Simulation summary

Calculations on NaCl-type strontium oxide ((110) plane strained biaxially by +2%) with DFT (PBEsol) yield an average volume per atom of 17.2 Å3/atom. In the lab, unstrained SrO (Fm-3m) shows a volume of 17.19 Å³/atom (298 K, diffraction).
With rev-vdW-DF2, we obtain for Hf3NbO8 (P-4m2) (-0.75% biaxial strain in the (001) plane) an average volume per atom of 10.8 Å3/atom.